Simulation summary

Crystal	Symmetry	Case	Theory	Remark	Result	experimental value
InAl$_2$As$_3$	P3m1, #156	-	LDA	-	mean atomic volume 24 A^3/atom	-
NiCoSi$_2$	P4/mmm, #123	-	PBEsol	-	phonon-limited basal-plane resistivity at 300 K 35.20 μΩ·cm; ρ$_{ph}$(300 K) along c 34.45 μΩ·cm; e-ph coupling constant 0.965; electron MFP at 300 K 3.559 nm	-
GaAlN$_2$	R3m, #160	(0001) biaxial strain, ε = -0.8%	rev-vdW-DF2	-	electron effective mass m* 0.23 m_0	-
B2 CoAl	-	-	PBE	-	DOS within ~0.2 eV of E$_F$ 0.446 states/eV per atom; directionally averaged bare plasma frequency 3.978 eV; product of resistivity and electron mean free path, averaged over directions 17.10 10⁻¹⁶ Ω m²	-
C	R$\bar{3}$m, #166	pressurized to 3 GPa	GFN1-xTB (tight binding)	-	mean atomic volume 8 A^3/atom	C (Fd-3m) at ambient pressure: volume = 5.67 Å³/atom (diffraction)
C40 VSi$_2$	P6$_2$22, #180	-	PBE	-	DOS within ~0.2 eV of E$_F$ 0.575 states/eV per atom	-
hcp Mg	P63/mmc	+3% biaxial strain in the (0001) plane	PBEsol	-	lattice constant a 3.277 Å; c-axis length 5.045 Å; mass density 1.720 g/cc; avg. NN distance r$_{NN}$ 3.153 Å; minimum distance from Mg to its nearest neighbors 3.153 Å; first-shell Mg bond distance (max.) 3.277 Å	unstrained Mg (hcp, P63/mmc): a = 3.209, c = 5.21 Å (298 K); unstrained Mg (hexagonal, P63/mmc): density = 1.75 g/cm³ (293 K)
ReC$_2$	P6$_3$/mmc, #194	-	r2SCAN	without LO-TO splitting	highest optical phonon frequency at Γ 612 cm-1	-